Calculated properties

| formula | symmetry | case | experiment | theory | remark | result |
|---|---|---|---|---|---|---|
| ScAlN2 | C2/m | (010) surface, 4.5 Å film | - | PBEsol | - | surface formation energy 3.19 J/m2 |
| Ba2CuWO6 | I4/m | - | - | PBE | - | calculated bandgap 0.00 eV |
| WSeTe | - | neutral vacancy on the selenium sublattice in a sheet, 36-atom simulation cell | - | PBE | doubtful | E_vac − E_CBM 4.13 eV |
| YScAlInN₄ | Pmm2, #25 | - | - | SCAN | doubtful: it includes the strain energy of another functional's geometry | formation energy from the elements -1.24 eV/atom |
| rock-salt HfC | Fm-3m | (110) surface, 8.2 Å film | - | PBE | - | average DOS within approximately ±0.2 eV of the Fermi level 0.423 states/eV per atom |
| PbS (lead sulfide) | - | (110)-cut slab, ca. 8 Å thick | - | GLLB-SC | - | calculated minimum direct energy gap 2.787 eV |
| AlN | Fm-3m | (110) surface, 21.5 Å film | - | MEAM (force field) | - | surface formation energy 2.70 J/m2 |
| MgCN₂ | R3̄m, #166 | - | a = 3.273, c = 14.128 Å (powder X-ray diffraction) | r²SCAN | - | a-axis length 3.256 angstrom; c-axis length 14.13 angstrom |
| Sb4Se3Te3 | Pm | - | - | r2SCAN+D3(BJ) | - | calculated minimum direct energy gap 0.802 eV |
| intermetallic PdAuSn₈(0 1 0) surface | C222, #21 | slab thickness = 11.7 Å | - | MACE-MPA-0 (machine-learned potential) | - | surface formation energy 0.35 J/m2 |
| BAs | I-4m2 | neutral B vacancy, under -0.8% of biaxial strain in the (001) plane, 32-atom cell, B-rich | - | MACE-MPA-0 (machine-learned potential) | - | formation energy E_f 1.42 eV |
| ordered Cd₀.₄Zn₀.₆S | Cm, #8 | neutral vacancy on the zinc sublattice (site 3 of 3), 30-atom simulation cell | - | LDA | doubtful | total magnetic moment per cell 0.467 Bohr magnetons; largest local spin magnetic moment μ_spin 0.073 Bohr magnetons |
| zincblende AlAs | F4̄3m, #216 | - | formation enthalpy -116.32 kJ/mol (298.15 K) | PBE | - | formation energy from the elements -0.49 eV/atom |
| wurtzite CdTe | - | neutral vacancy on the tellurium sublattice, 36-atom simulation cell | CdTe (P63mc): band gap 1.47 eV (film, UV-Vis absorption) | PBEsol | - | calculated largest eigenvalue gap in the neighborhood of the Fermi level 1.040 eV; calculated HOMO-LUMO energy gap ΔE_HL 1.040 eV |
| orthorhombic MgSiN₂(1 0 0) surface | - | slab thickness = 5.3 Å | - | PBE0@PBE | - | E_vac − E_CBM 1.81 eV |
| TlGaSeTe | P6̄m2, #187 | tellurium-site antimony, 1 of 8 replaced | - | RPBE+D3 | doubtful: it includes the strain energy of another functional's geometry | substitutional energy 0.99 eV |